GeSiO4 (P21/c), neutral O vacancy (next to 1 Ge and 2 Si), 36-atom cell; DFT (PBEsol); calculated largest eigenvalue gap in the neighborhood of the Fermi level 2.771 eV; calculated energy separation between the highest filled and lowest empty states 2.771 eV
LaAgOSe (P4/nmm), Ca substituting for Ag, 1 in 8; DFT (PBEsol); calculated largest eigenvalue gap in the neighborhood of the Fermi level 1.319 eV; calculated energy separation between the highest filled and lowest empty states 0.000 eV
In3SeF7, Br_F defect (site 1 of 3) in a sheet, 1 in every 21 substituted; HSE06 hybrid DFT; calculated largest eigenvalue gap in the neighborhood of the Fermi level 4.464 eV; calculated energy separation between the highest filled and lowest empty states 4.464 eV
Zr4S7Se, P_S defect (site 3 of 3) in a sheet, 1 in every 21 substituted; HSE06 hybrid DFT; calculated largest eigenvalue gap in the neighborhood of the Fermi level 1.618 eV; calculated energy separation between the highest filled and lowest empty states 0.000 eV
Ba3CaTe4 (P2/c); HSE06 hybrid DFT; calculated largest eigenvalue gap in the neighborhood of the Fermi level 2.300 eV; calculated energy separation between the highest filled and lowest empty states 2.300 eV
Tl2PdF6 (P-3m1, no. 164), Pb_Tl defect, 1 in every 6 substituted; HSE06 hybrid DFT; calculated largest eigenvalue gap in the neighborhood of the Fermi level 2.391 eV; calculated energy separation between the highest filled and lowest empty states 0.218 eV; total spin moment ms of the cell 1 μB; largest local magnetic moment (spin contribution) 0.234 μB
Bi3AsS6 (Cmc21, no. 36), Sb_Bi defect (site 1 of 2), x_Sb = 16.7%; HSE06 hybrid DFT (remark: doubtful: the cells may differ in a second way, such as a distortion that only some of them made, so their differences needn't come from the stated change); calculated largest eigenvalue gap in the neighborhood of the Fermi level 1.987 eV; calculated energy separation between the highest filled and lowest empty states 1.987 eV
hexagonal perovskite Nb4Ba5O15, P_O defect (site 3 of 3), 1 in every 15 substituted; HSE06 hybrid DFT; calculated largest eigenvalue gap in the neighborhood of the Fermi level 0.640 eV; calculated energy separation between the highest filled and lowest empty states 0.000 eV [expt.: undoped Nb4Ba5O15 (P-3m1): band gap = 3.91 eV (powder, diffuse reflectance onset)]
yavapaiite-type ZrBaP2O8; HSE06 hybrid DFT; calculated largest eigenvalue gap in the neighborhood of the Fermi level 6.159 eV; calculated energy separation between the highest filled and lowest empty states 6.159 eV
W2S3Se (Imm2, no. 44); HISS+SOC; calculated largest eigenvalue gap in the neighborhood of the Fermi level 1.348 eV; calculated energy separation between the highest filled and lowest empty states 1.348 eV
In2ZnSe4 (P-42m, no. 111), Cl_Se defect, 1 in every 16 substituted; HSE06 hybrid DFT; calculated largest eigenvalue gap in the neighborhood of the Fermi level 1.596 eV; calculated energy separation between the highest filled and lowest empty states 0.000 eV [expt.: undoped In2ZnSe4 (defect chalcopyrite, I-4): band gap = 1.82 eV (298 K)]
AgBC4N4 (P-43m, no. 215), Au_Ag defect, 1 in every 4 substituted; HSE06 hybrid DFT; calculated largest eigenvalue gap in the neighborhood of the Fermi level 5.123 eV; calculated energy separation between the highest filled and lowest empty states 5.123 eV
Ga3In4BP8 (P2, no. 3), Si_Ga defect (site 2 of 3), 1 in every 6 substituted; TM; calculated largest eigenvalue gap in the neighborhood of the Fermi level 0.709 eV; calculated energy separation between the highest filled and lowest empty states 0.000 eV
Cd3Cs3SCl5Br3 (Cm, no. 8), two widely spaced dopants; evGW0@r²SCAN; calculated largest eigenvalue gap in the neighborhood of the Fermi level 3.302 eV; calculated energy separation between the highest filled and lowest empty states 3.302 eV
PbFrF3 (R3c, no. 161), neutral V_Fr defect, calculated in a cell of 30 atoms; SCAN0; calculated largest eigenvalue gap in the neighborhood of the Fermi level 3.536 eV; calculated energy separation between the highest filled and lowest empty states 0.000 eV
rocksalt BaO (Fm-3m, no. 225), Ge_O defect, 1 in every 27 substituted; r2SCAN meta-GGA; calculated largest eigenvalue gap in the neighborhood of the Fermi level 0.884 eV; calculated energy separation between the highest filled and lowest empty states 0.000 eV [expt.: undoped BaO (Fm-3m): band gap = 3.95 eV]